First-principles data

Compound & Space group & Functional & Result & observed \\
\hline
Ti2VTe6 & C2/m & r2SCAN+rVV10 & electric field gradient Vzz at Ti -2.80 ×10²¹ V/m²; EFG asymmetry parameter η at the Ti site 0.17; magnitude of the Ti quadrupole coupling constant 16.7 MHz; highest Ti NQR frequency 3.58 MHz; electric field gradient Vzz at V -3.79 ×10²¹ V/m²; EFG asymmetry parameter η at the V site 0.89 & - \\
YScMg & Cmcm, no. 63 & r2SCAN & 4d-projected local density of states at the Fermi level per eV per yttrium atom 1.05; 3d-projected local density of states at the Fermi level per eV per scandium atom 0.84 & - \\
CsRuSe₂ & C2/c, no. 15 & r2SCAN+rVV10 & convex hull distance ΔE_hull 96 meV/atom; cohesive energy per atom 3.93 eV atom⁻¹; volumetric mass density 5.25 g/cc & - \\
La₂Cu₇Al₁₂ & P3̄, no. 147 & r2SCAN & K0 98 GPa & - \\
LaCuAuIn & F-43m & r2SCAN & ε1 at 633 nm -11; imaginary part of the dielectric function at 633 nm 12 & - \\
NaIn₂WF₈ & C2/m, no. 12 & r2SCAN+U & magnetic moment per atom 0.0 μB per atom & - \\
artroeite (PbAl(OH)₂F₃) & - & r2SCAN shifted to the HSE06 gap with spin–orbit coupling & refractive index in the long-wavelength limit 1.71; optical permittivity ε_opt 2.94; n(589 nm) 1.74; birefringence Δn at long wavelengths 0.022; birefringence at 589 nm 0.026; Abbe's number 39 & refractive index 1.691 (at 589 nm, greatest principal value, optical mineralogy) \\
Fe5Co & P4/mmm & r2SCAN & Fe–Co nearest-neighbor distance 2.45 angstrom; shortest Fe–Fe distance 2.47 angstrom & - \\
Ag₂GeF₆ & P2₁/c, no. 14 & r2SCAN & mean Bader effective charge QB of Ag 0.83 e; mean Bader effective charge QB of Ge 2.78 e; mean Bader effective charge QB of F -0.74 e & - \\
RuTaO₄ & I4₁md, no. 109 & r2SCAN & magnitude of the Ta quadrupole coupling constant 1060 MHz; highest Ta NQR frequency 222 MHz & - \\
Cs₂TaBr₂Cl₄ & I4/mmm, no. 139 & HSE06 & calculated energy band gap 1.1 eV & - \\
CsSrH₂F & P4/mmm, no. 123 & r2SCAN & electron effective mass in the ab plane 0.46 m_e; c-axis electron effective mass 0.50 m_e & - \\
1T-CrSe₂ & - & r2SCAN+rVV10 & free-carrier plasma energy without interband screening 3.99 eV; smallest principal Drude plasma energy ħω_p 3.27 eV; lowest plasmon frequency 20.86 eV; solar absorptivity of the opaque material 56 %; daylight transmission at 10 nm thickness 46 %; hyperbolic bandwidth 0.00 eV & - \\
NiRuZnSn & F4̄3m, no. 216 & r2SCAN & free-carrier plasma energy without interband screening 5.00 eV; lowest plasmon frequency 18.19 eV; plasmonic quality factor −ε1/ε2 at 633 nm 0.28; solar absorptivity of the opaque material 45 %; daylight transmission at 10 nm thickness 35 %; ⟨ε2^inter⟩ (800–2500 nm) 24 & - \\
V₂Ni₉Ag & P4/mmm, no. 123 & r2SCAN & mean atomic volume 11 Å^3/atom & - \\
LiTlHfCl₆ & P3̄1c, no. 163 & r2SCAN with spin–orbit coupling & spin-splitting energy ΔE (VB) 0.00 meV; valence-band spin-splitting coefficient α 0.00 eV Å; spin-splitting energy ΔE (CB) 0.00 meV; k-linear conduction-band spin-splitting coefficient 0.00 eV Å & - \\